{"formula": "cubic Ni7Mn", "sg": "Im-3m", "xc": "MEAM (force field)", "volume per atom [Å³ per atom]": 11.1}
{"formula": "rhombohedral Al2Ga5P4Sb3", "sg": "R3m", "case": "under biaxial strain of -2.4% in the (10-10) plane", "xc": "DFT (r2SCAN)", "volume per atom [Å³ per atom]": 23.2}
{"formula": "monoclinic Pb3STeSe", "sg": "C2/m", "case": "under biaxial strain of -1.2% in the (100) plane", "xc": "hybrid DFT (HSE06)", "volume per atom [Å³ per atom]": 29.7}
{"formula": "trigonal Zn5HgSe2Te4", "sg": "P3m1", "xc": "DFT (PBEsol)", "volume per atom [Å³ per atom]": 27.1}
{"formula": "tetragonal BiDy2O2", "sg": "I4/mmm", "case": "at 10 GPa", "xc": "PET-OMat-S (machine-learned potential)", "volume per atom [Å³ per atom]": 18.3}
{"formula": "tetragonal NbAs", "sg": "I4_1md", "case": "-1.5% uniaxial deformation along [110]", "xc": "DFT (PBEsol)", "volume per atom [Å³ per atom]": 17.0, "experiment": "unstrained NbAs (I41md): volume 17.39 Å³/atom (diffraction)"}
{"formula": "tetragonal PtPbO4", "sg": "I4_1md", "xc": "hybrid DFT (HSE06)", "volume per atom [Å³ per atom]": 12.2}
{"formula": "Ga2Te5", "sg": "Cmc21", "xc": "rev-vdW-DF2", "volume per atom [Å³ per atom]": 32.1}
{"formula": "BaSr2Cd3O6", "sg": "C2", "xc": "r²SCAN+rVV10", "volume per atom [Å³ per atom]": 17.9}
{"formula": "triclinic CuClI", "sg": "P-1", "case": "+0.75% uniaxial deformation along [100]", "xc": "rev-vdW-DF2", "volume per atom [Å³ per atom]": 25.8}
{"formula": "monoclinic C4H7I2NS2", "sg": "Cc", "case": "at 5 GPa", "xc": "r²SCAN+D3(BJ)", "volume per atom [Å³ per atom]": 12.0, "experiment": "C4H7I2NS2 (Cc) at ambient pressure: volume 15.58 Å³/atom (293 K, diffraction)"}
{"formula": "tetragonal RhPtW6", "sg": "P4/mmm", "case": "at 4.5 GPa", "xc": "MACE-MPA-0 (machine-learned potential)", "volume per atom [Å³ per atom]": 15.4}
{"formula": "hexagonal BiTi", "sg": "P6_3/mmc", "case": "starting from the P63/mmc structure", "xc": "DFT (r2SCAN)", "volume per atom [Å³ per atom]": 23.6}
{"formula": "monoclinic In2Se", "sg": "C2/m", "xc": "DFT (PBEsol)", "volume per atom [Å³ per atom]": 26.2}
{"formula": "monoclinic SnGa3Ag2", "sg": "C2/m", "xc": "DFT (PBEsol)", "volume per atom [Å³ per atom]": 18.6}
{"formula": "TaI3Br", "sg": "C2/m", "xc": "rVV10", "volume per atom [Å³ per atom]": 34.6}